| Formula | Symmetry | Case | measured | Method | Remark | Result |
|---|---|---|---|---|---|---|
| InRhNb6 | Pm-3 | - | - | r2SCAN with the coupling to phonons | - | Sommerfeld coefficient γ in r2SCAN 48.18 mJ/(mol K²) |
| Na2O2 | P4_2/mnm | - | - | r2SCAN+rVV10 | - | magnetic moment 0.00 μB/atom |
| SnNa5 | F-43m | - | - | r2SCAN | - | volume 29.9 Å³/atom |
| BaIrIn4 | Pmma | - | volume 25.03 Å³/atom (273 K, diffraction) | r2SCAN | - | volume 25.6 Å³/atom |
| In7Nb2C | R-3m | - | - | r2SCAN | - | formation energy -0.17 eV/atom |
| Al2Rb2As2O7 | P-3m1 | - | - | HSE06 | - | computed band gap 5.66 eV |
| CaB2C2 | I4/mcm | - | - | r2SCAN | without LO-TO splitting | highest zone-center phonon 1296 cm-1 |
| ZrNbC2 | R-3m | - | - | r2SCAN | - | formation energy -0.84 eV/atom |
| ordered Cd0.25Zn0.75S | P-43m | - | Cd0.25Zn0.75S (alloy, P63mc): band gap 3.2 eV (film, optical absorption) | derived from HSE06 and from r2SCAN's bands fitted to HSE06's (with spin-orbit coupling) | - | computed band gap with spin-orbit coupling 2.92 eV |
| InPdLa | P-62m | - | - | r2SCAN | - | formation energy -0.89 eV/atom |
| La2O3 | P6_3/mmc | - | - | r2SCAN | - | magnetic moment 0.00 μB/atom |
| chalcopyrite BeCN2 | I-42d | - | - | LDA | - | depth of absorption at 30.4 nm by TDDFT 21.6 nm; depth of absorption at 58.4 nm by TDDFT 4.7 nm; reflectance at 30.4 nm by TDDFT 2.76 %; reflectance at 58.4 nm by TDDFT 31.3 % |
| Ca3(PO4)2 | R-3m | - | refractive index 1.701 (at 589 nm, in the basal plane, immersion method); Ca3(PO4)2 (α, P21/c): size of the birefringence 0.003 | HSE06, on the structure from r2SCAN, of the electrons alone, at long wavelengths | - | refractive index in HSE06 1.711; birefringence in HSE06 0.021 |
| Ti6OsGe | Pm-3 | - | - | r2SCAN | - | density 7.18 g/cm³; energy above competing phases 79 meV/atom; cohesive energy 5.41 eV/atom; states at Fermi level 0.71 per eV per atom |
| BaSr2TiO5 | P4/mmm | - | - | r2SCAN | - | magnetic moment 0.00 μB/atom |
| anhydrite (CaSO4) | - | - | refractive index 1.57 (anhydrite), size of the birefringence 0.044 (anhydrite, at 589 nm, gamma minus alpha) | r2SCAN, of the electrons alone, at long wavelengths | - | refractive index 1.609; birefringence 0.057 |
| rocksalt SrO | - | - | volume 17.19 Å³/atom (298 K, diffraction) | r2SCAN | - | volume 17.2 Å³/atom |
| half-Heusler LiMgBi | F-43m | - | - | r2SCAN, of the electrons alone, at long wavelengths | - | birefringence 0.000; refractive index 3.120 |
| KLuO2 | R-3m | gap: HSE06, wavelength: 589, thickness: 500 | - | r2SCAN | - | computed Kane energy of the transition across the least direct gap 3.15 eV |
| Al2Se3 | Cc | - | density 3.91 g/cm³ (monoclinic); Al2Se3 (phase not stated): cohesive energy 3.93 eV per atom (heats of formation) | r2SCAN+rVV10 | - | density 3.89 g/cm³; energy above competing phases 5 meV/atom; cohesive energy 4.11 eV/atom |
| Y2O3 | C2/m | temperature: 300 | Y2O3 (Ia-3): thermal conductivity 13.6 W/(m K) (295 K) | Boltzmann equation in PET-MAD, on a structure that the potential relaxed and DFT didn't | - | mean lattice thermal conductivity at 300 K by the Boltzmann equation in a learned potential 3.46 W/(m K); lattice thermal conductivity in its best direction at 300 K by the Boltzmann equation in a learned potential 3.81 W/(m K); lattice thermal conductivity in its worst direction at 300 K by the Boltzmann equation in a learned potential 3.12 W/(m K); ratio of the best direction's lattice thermal conductivity to the worst's at 300 K by the Boltzmann equation in a learned potential 1.22; mean lattice thermal conductivity with one isotope of each element at 300 K by the Boltzmann equation in a learned potential 3.46 W/(m K); mean width of the phonons, as a share of their frequency, at 300 K by the Boltzmann equation in a learned potential 4.9 % |
| SrNiP | P63/mmc | - | - | r2SCAN, from the Fermi surface | - | mean plasma frequency 4.36 eV |
| ZnO2 | Pa-3 | - | - | r2SCAN | - | magnetic moment 0.00 μB/atom |
| Lu2Cr4GaAl | R-3m | - | - | r2SCAN+rVV10 | - | density 7.85 g/cm³; energy above competing phases 87 meV/atom; cohesive energy 4.08 eV/atom |